Calculated properties

Compound	Space group	Case	experiment	Theory	Remark	Result
TiTeSe2	Pm, No. 6	+3.6% strain along the [100] axis, no transverse cell relaxation	-	rev-vdW-DF2	doubtful: the average over energy may be far from the value at the Fermi level itself, and can even change the other way	density of states within about 0.2 eV of the Fermi level 0.225 states/eV per atom
Ge4SSe2Te	P2/m, No. 10	external pressure of 3 GPa	-	SevenNet-l3i5 (machine-learned potential)	-	volume 22 Å³/atom
VMnIrNi	Pmmm	-	-	r2SCAN	doubtful	bulk modulus 195 GPa
Mg2HgBeTe4	P3m1, No. 156	-	-	LDA (VWN)	-	mean electron effective mass 0.09 m_e
Mn3Ge	Pm-3m, No. 221	parallel magnetic moments	Mn3Ge (D0_19, P63/mmc): ordered moment = 2.4 μB (for Mn, 77 K, composition Mn3.4Ge)	LDA	-	density of states within about 0.2 eV of the Fermi level 1.152 states/eV per atom; mean Fermi velocity 1.764 10⁵ m/s; spin polarisation near the Fermi level 68.29 %; largest spin moment on one atom 1.596 μB
PtZn7Ni	Fmm2, No. 42	-	-	HSE06	-	formation energy -0.2 eV/atom
MgAs2O6	P-421m	-	-	HLE17	doubtful	hole mass (harmonic mean over directions) 2.933 m_e
Co2Si3	P-4c2, No. 116	-	-	PBEsol	-	density of states within about 0.4 eV of the Fermi level 0.637 states/eV per atom
TaHg5	P4/mmm, No. 123	-	-	PBEsol	-	density 15.47 g/cm³; mean distance to the nearest neighbour 2.976 Å; lattice constant a 2.978 Å; lattice constant c 14.33 Å; mean distance from the Hg site to its 12 nearest neighbours 3.146 Å
layered perovskite K2SrTa2O7	-	-	-	PBEsol	-	computed smallest direct gap 2.491 eV
MnFeZn2	I4/mmm, No. 139	external pressure of 3 GPa	-	PBEsol+DMFT	-	largest lasting moment of a d shell in the paramagnet 3.086 μB; largest instantaneous moment of a d shell 3.313 μB
Nb3SnS5Se3	P3m1, No. 156	external pressure of 0.5 GPa	-	r2SCAN+rVV10	-	computed band gap 0.0 eV
Ta4Fe5Ge	P4/mmm, No. 123	-	-	MACE-MPA-0 (machine-learned potential)	-	shear modulus (Hill average) 67.17 GPa; Young's modulus (Hill average) 179.8 GPa; elastic constant C11 243.3 GPa; elastic constant C12 138.5 GPa; elastic constant C13 156.9 GPa; elastic constant C33 289.4 GPa
Ti2MnRh2CoAl2	P-4m2, No. 115	-	-	PBEsol	-	volume 13 Å³/atom
AuAgF6	P312, No. 149	-	-	r2SCAN	-	mean electron effective mass 1.22 m_e
Ta2Se3	P2_1/m, No. 11	(100) biaxial strain, ε = -0.75%	Ta2Se3 (P21/m): a = 6.495, b = 3.408, c = 9.206 Å (cell quoted from ICSD 42982, on the paper's own axes); unstrained Ta2Se3 (Mo2S3 type, P21/m): density = 10.04 g/cm³ (X-ray density, X-ray diffraction)	r2SCAN	-	lattice constant a 6.634 Å; lattice constant b 3.400 Å; lattice constant c 9.200 Å; density 9.884 g/cm³; mean distance to the nearest neighbour 2.572 Å; shortest distance from Se to its first shell of neighbours 2.514 Å